Within PBE0, Ca3P2 in P-3m1 (under uniaxial strain of -2% in the [11-20] direction) is found to have a calculated Eg (direct) of 3.324 eV. Within HSE, K3AgCr2O8 in P-3m1 is found to have a calculated Eg (direct) of 3.479 eV. A nanosheet of HfZrS4 (+2.4% uniaxial strain along the shortest lattice vector, other dimensions fixed) was studied in HSE06@PBE, where its calculated Eg (direct) equals 2.209 eV. Within GW (G0W0 from PBE), SnGeSe2 in Pmc21 is found to have a calculated Eg (direct) of 1.211 eV. As measured, unstrained Sc2O3 (Ia-3) has a band gap of 6.0 eV (approximate). Within r²SCAN, Sc2O3 in R-3c (-3% [1-100] uniaxial strain, lateral dimensions fixed) is found to have a calculated Eg (direct) of 4.925 eV. Within HSE06@PBE, KLaMg2O4 in P4/mmm (+3% biaxial strain in the (001) plane) is found to have a calculated Eg (direct) of 2.728 eV. Within HSE06@PBE, SnSi3O8 in C2 is found to have a calculated Eg (direct) of 5.426 eV. InAl3N4 in Pm (+4.5% biaxial strain in the (001) plane, other dimensions held) was studied in HSE06@PBE, where its calculated Eg (direct) equals 2.734 eV. Hf3SnO8 in P-4m2 (at 12 GPa) was studied in AM05, where its calculated Eg (direct) equals 2.737 eV. Within HSE, W2MoSi6 in C222 ((001) plane strained biaxially by +1%) is found to have a calculated Eg (direct) of 0.860 eV. Within HSE, a nanosheet of SnSe2 (isotropic in-plane strain of +1.5%) is found to have a calculated Eg (direct) of 1.859 eV. Within AM05, GeSi5 in I-4m2 is found to have a calculated Eg (direct) of 0.558 eV. W3MoSe6Te2 in Pmm2 was studied in LDA, where its calculated Eg (direct) equals 0.895 eV. A nanosheet of ScSbSTe2 was studied in HSEsol (remark: doubtful: the step to a band edge, which was taken from another method's bands, may not hold here), where its calculated Eg (direct) equals 0.807 eV. Within HSE06@PBE, tetragonal LaOCl in P4/nmm is found to have a calculated Eg (direct) of 6.391 eV. When SiO2 (P42/mnm) is measured, the optical gap is 8.75 eV (single crystal, 290 K, optical absorption threshold). Within PBE0@PBE, SiO2 in P1 is found to have a calculated Eg (direct) of 8.309 eV. SrCaO2 in P-6m2 (on the lattice of BaCaO2) was studied in GGA-PBE, where its calculated Eg (direct) equals 2.601 eV. Within GGA-PBEsol, K4AgAuSbAs in Cm ((001) plane strained biaxially by +0.75%) is found to have a calculated Eg (direct) of 1.163 eV. In2Ga3Al3N8 in Cm was studied in HSE06@PBE, where its calculated Eg (direct) equals 2.412 eV. Measurements on KTaO3 (Pm-3m) find a smallest direct gap of 4.15 eV (295 K, spectroscopic ellipsometry). KTaO3 in Cmcm was studied in GGA-PBEsol, where its calculated Eg (direct) equals 3.928 eV. In the lab, AgGaS2 (I-42d) shows a band gap of 2.7 eV (300 K, thermal gap). chalcopyrite AgGaS2 in I-42d was studied in HSE06@PBE, where its calculated Eg (direct) equals 2.211 eV. Cd2HgS3 in P3m1 was studied in GW (G0W0 from PBE), where its calculated Eg (direct) equals 0.737 eV. A nanosheet of Bi3AsSeSTe4 (in the unit cell of Bi3SbSeSTe4) was studied in PBE+D3, where its calculated Eg (direct) equals 0.998 eV. Within PBE0@PBE, CaGa2SnO6 in R-3 (pressure: 3 GPa) is found to have a calculated Eg (direct) of 5.964 eV. Cd2HgZnS4 in P3m1 ((0001) plane strained biaxially by +1.6%) was studied in HSE06@PBE, where its calculated Eg (direct) equals 1.582 eV. Within r²SCAN, Y2ScInN4 in Cm (+1% biaxial strain in the (001) plane) is found to have a calculated Eg (direct) of 1.673 eV. Pb2Bi2O5 in P21/c was studied in WC, where its calculated Eg (direct) equals 2.238 eV. Bi2OSe2 in P4/nmm was studied in HSE06@PBE, where its calculated Eg (direct) equals 1.016 eV. Within LDA, ScAlO3 in R3 (-1% biaxial strain in the (0001) plane) is found to have a calculated Eg (direct) of 4.415 eV. Hg6S5Te in P3m1 was studied in PBE0 (remark: doubtful: the run may have ended in a false, metastable or unconverged electronic or spin state), where its calculated Eg (direct) equals 0.756 eV. In the lab, unstrained Ga2O3 (β, monoclinic, C2/m) shows a smallest direct gap of 4.76 eV. Ga2O3 in R-3 (in the unit cell of Al2O3) was studied in PBE0@PBE, where its calculated Eg (direct) equals 6.410 eV. In experiments on unstrained ZnTe (cubic, F-43m), the band gap is 2.26 eV (300 K). ZnTe ((001) plane strained biaxially by +1%) was studied in GW (G0W0 from PBE), where its calculated Eg (direct) equals 1.847 eV.